MACE-MPA-0+D3(BJ) (machine-learned potential) run on BaCaSn3O8 (space group Cm) finished: Hill shear modulus = 39.12 GPa, Hill Young's modulus EH = 104.2 GPa, Poisson's ratio (Hill) = 0.332, speed of sound (longitudinal, polycrystalline) = 5.304 km s⁻¹, transverse wave speed cT in a polycrystalline solid = 2.657 km s⁻¹, θD from elastic constants = 357.8 K
PET-MAD-S 1.6 (machine-learned potential) run on Au1 Nb1 Ta1 (space group P4/nmm) finished: Hill shear modulus = 47.22 GPa, Hill Young's modulus EH = 128.6 GPa, C11 = 188.2 GPa, C12 = 144.4 GPa, C13 = 128.2 GPa, C33 = 215.2 GPa
MACE-MPA-0 (machine-learned potential) run on Fe1 Ru1 Sn1 Zr1 (space group F-43m) finished: Hill shear modulus = 86.17 GPa, Hill Young's modulus EH = 222.8 GPa, C11 = 260.0 GPa, C12 = 138.8 GPa, C44 = 109.1 GPa, Poisson's ratio (Hill) = 0.293
SevenNet-0 (machine-learned potential) run on Nb1 Rh2 (space group P63/mmc) finished: Hill shear modulus = 24.32 GPa, Hill Young's modulus EH = 70.45 GPa, C11 = 290.0 GPa, C12 = 246.4 GPa, C13 = 171.8 GPa, C33 = 296.2 GPa
PET-OMat-S (machine-learned potential) run on La1 Ni1 Zr2 (space group P4/mmm) finished: Hill shear modulus = 22.01 GPa, Hill Young's modulus EH = 59.34 GPa, C11 = 109.8 GPa, C12 = 40.59 GPa, C13 = 51.43 GPa, C33 = 81.22 GPa
MACE-MPA-0 (machine-learned potential) run on Au1 In1 Sb1 (space group R-3m) finished: Hill shear modulus = 7.40 GPa, Hill Young's modulus EH = 21.35 GPa, C11 = 69.25 GPa, C12 = 57.43 GPa, C13 = 59.19 GPa, C33 = 74.24 GPa
rVV10 run on Cl1 F1 I1 La1 (space group R3m) finished: Hill shear modulus = 14.90 GPa, Hill Young's modulus EH = 38.54 GPa, C11 = 90.33 GPa, C12 = 40.81 GPa, C13 = 11.81 GPa
GAM run on Au1 Sb1 Sr2 (space group Amm2) (remark: doubtful: it relaxed to a cell whose proportions differ from the given one's by over 8%) finished: Hill shear modulus = 12.38 GPa, Hill Young's modulus EH = 32.32 GPa, energy relative to the Fm-3m phase = 85.39 meV atom⁻¹, Poisson's ratio (Hill) = 0.305, speed of sound (longitudinal, polycrystalline) = 2.747 km s⁻¹, transverse wave speed cT in a polycrystalline solid = 1.455 km s⁻¹
PBEsol run on As2 Ga3 In3 Sb4 (space group P3m1) finished: Hill shear modulus = 26.01 GPa, Hill Young's modulus EH = 66.42 GPa, C11 = 85.69 GPa, C12 = 33.41 GPa, C13 = 25.54 GPa, C33 = 106.4 GPa
EAM (force field) run on Co1 Mo2 Pt5 (space group Amm2) finished: Hill shear modulus = 49.84 GPa, Hill Young's modulus EH = 139.0 GPa, highest zone-center phonon frequency of the computed cell = 205.3 cm^-1, energy of mixing ΔE_mix (reference states: MoCo3 and MoPt3, both in space group P63/mmc) = -39.63 meV atom⁻¹, Poisson's ratio (Hill) = 0.394, speed of sound (longitudinal, polycrystalline) = 4.088 km s⁻¹
PBEsol run on Mg1 N2 Sn1 (space group Cm) finished: Hill shear modulus = 58.09 GPa, Hill Young's modulus EH = 151.0 GPa, Poisson's ratio (Hill) = 0.300, speed of sound (longitudinal, polycrystalline) = 6.328 km s⁻¹, transverse wave speed cT in a polycrystalline solid = 3.384 km s⁻¹
PET-MAD-S 1.6 (machine-learned potential) run on Cu2MgGeSe4 (space group I-42m) finished: Hill shear modulus = 22.21 GPa, Hill Young's modulus EH = 59.23 GPa, C11 = 77.18 GPa, C12 = 52.60 GPa, C13 = 49.70 GPa, C33 = 75.13 GPa
r2SCAN run on O1 Te1 Zr1 (space group P4/nmm) finished: Hill shear modulus = 29.97 GPa, Hill Young's modulus EH = 73.47 GPa, C11 = 207.8 GPa, C12 = 58.72 GPa, C13 = 7.27 GPa
PBEsol run on B1 Br2 Mg1 Na1 O3 Zn1 (space group R3) finished: Hill shear modulus = 12.97 GPa, Hill Young's modulus EH = 34.55 GPa, C11 = 84.58 GPa, C12 = 34.84 GPa, C13 = 18.84 GPa
rVV10 run on Br1 Co1 I3 Zn1 (space group P1) finished: Hill shear modulus = 4.37 GPa, Hill Young's modulus EH = 11.58 GPa, largest local magnetic moment (spin contribution) = 2.317 μB, Poisson's ratio (Hill) = 0.325
PBEsol run on As3 Sb1 Sn4 Sr2 (space group Cm) finished: Hill shear modulus = 30.15 GPa, Hill Young's modulus EH = 73.98 GPa, highest zone-center phonon frequency of the computed cell = 178.2 cm^-1, energy of mixing ΔE_mix (reference states: SrSn2Sb2 and SrSn2As2, both in space group R-3m) = 9.476 meV atom⁻¹, Poisson's ratio (Hill) = 0.227, speed of sound (longitudinal, polycrystalline) = 3.813 km s⁻¹
PBEsol run on Lu2Si2O7 (space group C2/m) finished: Hill shear modulus = 65.49 GPa, Hill Young's modulus EH = 172.0 GPa, highest zone-center phonon frequency of the computed cell = 1088 cm^-1, Poisson's ratio (Hill) = 0.313, speed of sound (longitudinal, polycrystalline) = 6.220 km s⁻¹, transverse wave speed cT in a polycrystalline solid = 3.243 km s⁻¹; vs measured: Young's modulus 198 GPa (beta (type C), ceramic, 300 K, nanoindentation)
PET-MAD-S 1.6+D3(BJ) (machine-learned potential) run on AgAlSiS4 (space group I-4) finished: Hill shear modulus = 22.30 GPa, Hill Young's modulus EH = 57.22 GPa, C11 = 64.34 GPa, C12 = 26.48 GPa, C13 = 38.11 GPa, C33 = 62.24 GPa
SevenNet-l3i5 (machine-learned potential) run on As4 Be2 Ge1 Si1 (space group I-4) finished: Hill shear modulus = 34.55 GPa, Hill Young's modulus EH = 90.42 GPa, C11 = 111.9 GPa, C12 = 62.16 GPa, C13 = 61.58 GPa, C33 = 113.5 GPa
PET-OMat-S (machine-learned potential) run on Hg2 Mg1 Se2 Te1 (space group Cmc21) finished: Hill shear modulus = 11.78 GPa, Hill Young's modulus EH = 32.13 GPa, Poisson's ratio (Hill) = 0.364, speed of sound (longitudinal, polycrystalline) = 2.961 km s⁻¹, transverse wave speed cT in a polycrystalline solid = 1.370 km s⁻¹, θD from elastic constants = 145.7 K
MACE-MPA-0 (machine-learned potential) run on Ba2LaAsO6 (space group C2/m) finished: Hill shear modulus = 54.01 GPa, Hill Young's modulus EH = 141.2 GPa, Poisson's ratio (Hill) = 0.307, speed of sound (longitudinal, polycrystalline) = 5.536 km s⁻¹, transverse wave speed cT in a polycrystalline solid = 2.920 km s⁻¹, θD from elastic constants = 391.3 K
LDA run on rock-salt PbSe finished: Hill shear modulus = 32.39 GPa, Hill Young's modulus EH = 82.13 GPa, C11 = 153.0 GPa, C12 = 11.92 GPa, C44 = 18.07 GPa, Poisson's ratio (Hill) = 0.268; vs measured: shear modulus 26.2 GPa (isotropic average of measured elastic constants), Young's modulus 66.9 GPa (clausthalite), C11 124 GPa (cubic), C12 19.3 GPa (rock salt, 298 K), C44 16 GPa (cubic), Poisson's ratio 0.291 (isotropic average of measured elastic constants)
PET-OMAD-S (machine-learned potential) run on Al4 La1 Rh1 Si2 (space group P4/mmm) finished: Hill shear modulus = 48.96 GPa, Hill Young's modulus EH = 125.6 GPa, C11 = 151.9 GPa, C12 = 57.54 GPa, C13 = 78.17 GPa, C33 = 134.5 GPa
PBEsol run on Ag1 As2 Se2 Tl3 (space group P-4m2) finished: Hill shear modulus = 15.08 GPa, Hill Young's modulus EH = 40.91 GPa, C11 = 73.99 GPa, C12 = 28.88 GPa, C13 = 41.34 GPa, C33 = 56.09 GPa